Ca3NiSn3 intermetallic (C2/m)
functional: r2SCAN+rVV10
bulk modulus: 53 GPa

barium strontium cobalt nitride (BaSrCoN2) (C2/m)
functional: r2SCAN
bulk modulus: 45 GPa

La4Pt3Ag intermetallic (Pmm2)
functional: r2SCAN
bulk modulus: 78 GPa

ordered Mg0.8Zn0.2O (I4/m)
functional: r2SCAN+rVV10
bulk modulus: 175 GPa

Na2Zn3Al (R-3m)
functional: r2SCAN
bulk modulus: 45 GPa

m-VLaO4
functional: r2SCAN
bulk modulus: 105 GPa
observed: bulk modulus 106 GPa (equation of state)

sodium lithium uranium oxide (Na2LiUO4) (I4/mmm)
functional: r2SCAN
bulk modulus: 70 GPa

ScV2Al4 intermetallic (I4/mmm)
functional: PBEsol
bulk modulus: 124 GPa

TaBO4 (I41/amd)
functional: r2SCAN
bulk modulus: 300 GPa

beta-Al2SrO4 (P6_3)
functional: r2SCAN
bulk modulus: 88 GPa

chromium vanadium telluride (Cr2VTe4) (C2/m)
functional: r2SCAN
bulk modulus: 52 GPa

palladium gallium telluride (Pd2GaTe) (P2_1/c)
functional: r2SCAN
bulk modulus: 95 GPa

ruthenium gallium germanide (Ru6Ga5Ge) (P-3m1)
functional: r2SCAN
bulk modulus: 226 GPa

magnesium tin arsenide (MgSn2As2) (R-3m)
functional: r2SCAN+rVV10
bulk modulus: 56 GPa

dysprosium platinum oxide (Dy6Pt2O) (P2_1/c)
functional: r2SCAN
bulk modulus: 73 GPa

Ba2Ni2I (P-6m2)
functional: r2SCAN
bulk modulus: 37 GPa